DFT results

Calculations on monoclinic Nb7TaP8 (P2/m, monoclinic) with DFT (PBEsol) yield a volume of 15.9 Å³ per atom. Calculations on trigonal ZnHgS2 (P3m1, trigonal) (at 3 gigapascals) with DFT (PBE) yield a volume of 22.4 Å³ per atom. Calculations on trigonal In3PAs2 (P3m1, trigonal) with GFN1-xTB (tight binding) yield a volume of 27.5 Å³ per atom. Calculations on hexagonal ReW3Se8 (P-6m2, hexagonal) (at 4.5 gigapascals) with rVV10 yield a volume of 19.8 Å³ per atom. With DFT (PBE), we obtain for ErSmTa2Co22 (Cm) a volume of 12.6 Å³ per atom. With DFT (PBEsol), we obtain for wurtzite AlAs a volume of 23.0 Å³ per atom. Experimentally, AlAs (F-43m) has a volume of 22.67 Å³/atom (diffraction). Calculations on NaTaO3 (R3c) with BLYP yield a volume of 12.5 Å³ per atom. Experimentally, NaTaO3 (Pnma) has a volume of 11.74 Å³/atom (diffraction). With DFT (PBEsol), we obtain for Co5Ge2Si3 (P4/mmm) (at 6 GPa) a volume of 10.7 Å³ per atom. Calculations on trigonal Ga3Sc2AlN6 (P3m1, trigonal) with PET-MAD-S 1.6 (machine-learned potential) yield a volume of 9.8 Å³ per atom. With DFT (PBEsol), we obtain for monoclinic Co2Pt2GeSi3 (Pm, monoclinic) (+1.2% equibiaxial strain in (001)) a volume of 13.7 Å³ per atom. Calculations on cubic In2RhLi (Fm-3m, cubic) with DFT (PBE) yield a volume of 17.3 Å³ per atom. Calculations on tetragonal AlCeGe (I4_1md, tetragonal) (+3% [100] uniaxial strain) with DFT (PBEsol) yield a volume of 21.8 Å³ per atom. With r2SCAN meta-GGA, we obtain for hexagonal Pb3Al2Cd3C2 (P-6m2, hexagonal) (at 3 gigapascals) a volume of 22.0 Å³ per atom. Calculations on monoclinic PdPt7GeSi7 (Pm, monoclinic) (+1.5% [001] uniaxial strain) with SevenNet-0 (machine-learned potential) yield a volume of 15.6 Å³ per atom. Calculations on orthorhombic PtCo4Fe3 (Cmmm, orthorhombic) (-2.4% [001] uniaxial strain) with EAM (force field) (remark: doubtful: it relaxed to a cell whose proportions differ from the given one's by over 8%) yield a volume of 11.3 Å³ per atom. With rev-vdW-DF2, we obtain for HfTiNb2Si4 (Pmmm) a volume of 16.1 Å³ per atom.